Simulation summary

| Formula | Space group | Case | Theory | Remark | Result | lab value |
|---|---|---|---|---|---|---|
| SrCa3Zn2 | P4mm | - | optPBE-vdW | doubtful: it includes the strain energy of another functional's geometry | E_form -0.2 eV/atom | - |
| Zr3SSe5 | P3m1 | Sn atom occupying a Zr lattice site (site 1 of 3), 1/12 substitution | v2-sregTM | - | calculated energy separation between the highest filled and lowest empty states 0.000 eV | - |
| intermetallic Ru2ZnAl3 (101) surface | P4/mmm | 5.8 Å thick film | HISS+SOC | - | work function φ 3.9 eV | - |
| InSb3SeTe5 | R3m | neutral Se antisite on the Te site (site 4 of 5), 40 atoms per supercell, pure elements as reference | PET-OMAD-S (machine-learned potential) | doubtful: it includes the strain energy of another functional's geometry | defect formation energy -0.1 eV | - |
| Au2Ca3SrO4Cl2 | Pm | - | PBEsol | - | polycrystalline P-wave velocity 4.107 km s⁻¹; isotropic aggregate VS 2.000 km s⁻¹; elastic-constant Debye temperature TD 249.7 K | - |
| T-YTaO4 | I41/a | - | r²SCAN | - | theoretical density 7.472 g cm⁻³; mean distance to the closest neighbouring atom 1.959 angstrom; cell parameter a 5.203 angstrom; c 10.96 angstrom; average distance from Y to its 8 nearest neighbors 2.356 angstrom | YTaO4 (phase not stated): density 7.5 g/cm³ (Nb-activated phosphor) |
| Cd4ZnS4Se | P1 | - | SevenNet-0+D3(BJ) (machine-learned potential) | - | shear modulus (VRH average) 14.82 GPa; VRH-averaged elastic modulus E 41.08 GPa; maximum phonon frequency at Γ (simulation cell) 282.3 cm-1; enthalpy of mixing ΔH_mix from the I-4 end members Cd5S4Se and Zn5S4Se 3.028 meV atom⁻¹; ν_VRH 0.386; polycrystalline P-wave velocity 4.047 km s⁻¹ | - |
| YPd2Si2 (yttrium palladium silicide) | I4/mmm | (100) surface plane, 12.3 Å thick film | HSE06 | - | calculated band gap 0.0 eV | bulk YPd2Si2 (I4/mmm): band gap 0 eV (a metal, no gap) |